Computed values

crystal & symmetry & measured & theory & mean atomic volume [Å³ per atom] \\
\hline
monoclinic NdNiB₅O₁₀ & P2₁/c, #14 & volume = 9.06 Å³/atom (diffraction) & r2SCAN+U & 9 \\
PdCu3Au2 & Cmmm & - & r²SCAN & 14 \\
tetragonal K₄MgF₅ & I4/m, #87 & - & r²SCAN & 20 \\
orthorhombic MnPt₆Zn₅ & Cmmm, #65 & - & r²SCAN & 14 \\
KTlRuO4 & P-1 & - & r2SCAN+rVV10 & 16 \\
tetragonal GdRu₂Si₂ & I4/mmm, #139 & - & r²SCAN & 17 \\
orthorhombic AgMnUSe₄ & Imma, #74 & - & r²SCAN & 25 \\
trigonal Tm₂O₂(CN₂) & P-3m1, #164 & - & r²SCAN & 13 \\